First-principles data

* PtGeO (space group Pca21, #29): r²SCAN (remark: doubtful) hole mass (harmonic mean over directions) 1.597 m_e
* Pd2In3 (space group P-3m1, #164): PBEsol formation energy -0.50 eV per atom; vs measured: formation enthalpy = -285 kJ/mol (at 300 K, by direct drop calorimetry)